Calculated properties

HfSiO₄ (F4̄3m) / SCAN / mean atomic volume 22.6 Å3/atom [expt.: HfSiO4 (I41/amd): volume 10.73 Å³/atom (diffraction)]
GaAl₂Sb₃ (P3m1) / PET-MAD-S 1.6 (machine-learned potential) / G_VRH 26.64 GPa / E_Hill 67.94 GPa / single-crystal elastic constant C11 91.57 GPa / single-crystal elastic constant C12 32.62 GPa / single-crystal elastic constant C13 26.90 GPa / single-crystal elastic constant C33 97.52 GPa
VO₂, ultrathin sheet / DFT-PBE / total magnetic moment per atom 0.22 μB/atom
ZrCl₄ (P2/c), pressure: 3 GPa / PBE+D3(BJ) / mean atomic volume 23.6 Å3/atom [expt.: ZrCl4 (P2/c) at ambient pressure: volume 27.82 Å³/atom (diffraction)]
ordered Ga₀.₂₅Al₀.₇₅As₀.₇₅Sb₀.₂₅ (Cm), applied [001]–[010] shear of +3% / GFN1-xTB (tight binding) / strain-induced change in total energy 1.369 meV per atom / tangential stress 0.742 GPa
HfTaTi₂O₈ (P4̄m2) / DFT-PBE / formation energy -2.96 eV per atom
TiSiCSn (R3m) / r²SCAN+rVV10 (remark: doubtful: it includes the strain energy of another functional's geometry) / formation energy 0.28 eV per atom
SrSnSe₃ (Pnma) / DFT-PBE / calculated band gap E_g 0.43 eV
WSe₃ (Cmcm) / DFT (r2SCAN) / DOS within ~0.2 eV of E_F 0.408 states/eV per atom
Pt₃NiTe₄ (R3m), under uniaxial strain of -3.6% in the [112̄0] direction, other dimensions fixed / rev-vdW-DF2 / mean nearest-neighbor separation 2.567 Å / min. Ni–1NN distance 2.480 Å / maximum distance from Ni to its first-shell neighbors 2.592 Å
MnFe₅Co (Cm), +1.5% biaxial strain in (100), no Poisson relaxation / DFT-PBE / total magnetic moment per atom 2.19 μB/atom
L12 Pt₃Sn, (110) biaxial strain, ε = -1.5% / PET-OMAD-S (machine-learned potential) / strain-induced change in total energy 5.960 meV per atom / average in-plane stress (tensile positive) -3.806 GPa